DFT results

## Sn₃Se₄ (space group C2/m, #12)
DFT-PBEsol results
incompressibility: 43 GPa

## GeFBr (space group Pmn2₁, #31)
rVV10 results
mean atomic volume: 21.8 Å³/atom

## γ′-Fe₃PdN
SCAN results
net magnetization: 1.76 Bohr magnetons per atom

## NbPtGa (space group F4̄3m, #216), uniaxial [001] strain of +1%
hybrid DFT (HSE06) results
computed band-gap energy: 1.01 eV

## rhombohedral LaNiO₃
DFT-PBEsol results
mean atomic volume: 10.9 Å³/atom
experimental value: volume 11.30 Å³/atom (diffraction)

## NaAgPtCl₆ (space group P312, #149)
TASK results
remark: doubtful
hole effective mass (harmonic mean over directions): 3.358 m₀

## ordered Ta₀.₅Nb₀.₅P (space group Pmm2, #25), under biaxial strain of -1.5% in the (010) plane
hybrid DFT (HSE06) results
computed band-gap energy: 0.00 eV

## OsFeP₄ (space group P2/m, #10)
DFT-PBEsol results
mean atomic volume: 13.5 Å³/atom